Calculated properties

Calculations on Mn10FeNiCo8 [I4/mmm] with PET-OMat-S (machine-learned potential) yield an average volume per atom of 11.7 Å^3/atom.
With r2SCAN meta-GGA, we obtain for TaNb2W5 [Cmcm] an average volume per atom of 16.6 Å^3/atom.
With SevenNet-0 (machine-learned potential), we obtain for ordered Cd0.25Zn0.375Hg0.375S0.25Te0.75 [C2] an average volume per atom of 31.2 Å^3/atom.
Calculations on CoCuAl2 [Cmme] with PET-OMat-S (machine-learned potential) yield an average volume per atom of 12.5 Å^3/atom.
Calculations on CaPbTeS [P4/mmm] with MS0 yield an average volume per atom of 29.8 Å^3/atom.
Calculations on Pb4SnS4Se [I4mm] with PET-MAD-S 1.6 (machine-learned potential) yield an average volume per atom of 27.1 Å^3/atom.
With r²SCAN+D3(BJ)-ATM, we obtain for Mg3RhAg2 [P-3m1] an average volume per atom of 16.5 Å^3/atom.
Calculations on MnAgZn [P4/nmm] with PET-OMat-S (machine-learned potential) yield an average volume per atom of 14.7 Å^3/atom.
Calculations on BeCd3Te4 [P-43m] with r²SCAN-L yield an average volume per atom of 31.8 Å^3/atom.
Calculations on Ba2SrIrO6 [C2/m] with HSE06 hybrid DFT yield an average volume per atom of 15.7 Å^3/atom. In the lab, Ba2SrIrO6 (R-3m) shows a volume of 15.63 Å³/atom (298 K, diffraction).
With DFT (PBEsol), we obtain for Mg3BeGe4P8 [C2] an average volume per atom of 20.8 Å^3/atom.
Calculations on LiCdBO3 [P-1] with DFT (PBEsol) yield an average volume per atom of 10.9 Å^3/atom. Experimentally, it has a volume of 10.99 Å³/atom (diffraction).
With PET-OMAD-S (machine-learned potential), we obtain for Ir3Zn2 [R-3m] an average volume per atom of 13.8 Å^3/atom.
Calculations on Al2Se2Te [I41md] with HSE06 hybrid DFT yield an average volume per atom of 28.9 Å^3/atom.
Calculations on In5Sn6 [C2/m] with MACE-MPA-0 (machine-learned potential) (remark: doubtful: it relaxed to a cell whose proportions differ from the given one's by over 8%) yield an average volume per atom of 28.5 Å^3/atom.
Calculations on Lu4PdPt3Si4 [C2] with DFT (PBEsol) (remark: doubtful: it relaxed to a cell whose proportions differ from the given one's by over 8%) yield an average volume per atom of 18.9 Å^3/atom.
With r²SCAN+D3(BJ), we obtain for ordered SiS0.5Se1.5 [C2/m] an average volume per atom of 27.1 Å^3/atom.
With PET-OMAD-S (machine-learned potential), we obtain for LaCuHf2N4 [Cmcm] an average volume per atom of 12.4 Å^3/atom.
With SevenNet-0 (machine-learned potential), we obtain for ordered Ba0.5Ca0.5AuBi [C2/m] an average volume per atom of 29.9 Å^3/atom.
With SevenNet-l3i5 (machine-learned potential), we obtain for Li2CdCoN2 [Cm] an average volume per atom of 11.6 Å^3/atom.
With PET-OMat-S (machine-learned potential), we obtain for CeIr2Sn2 [P4/nmm] an average volume per atom of 21.8 Å^3/atom. Measurements on CeIr2Sn2 (P4/nmm) find a volume of 20.33 Å³/atom (diffraction).
With DFT (PBEsol), we obtain for Ag3Sn2Sb2 [P-1] (remark: doubtful: the cells may differ in a second way, such as a distortion that only some of them made, so their differences needn't come from the stated change) an average volume per atom of 23.4 Å^3/atom.
With HISS, we obtain for Mg2ZnNiO4 [Pm] an average volume per atom of 11.7 Å^3/atom.
Calculations on Na5LiO6 [R32] with OFR2 yield an average volume per atom of 11.9 Å^3/atom.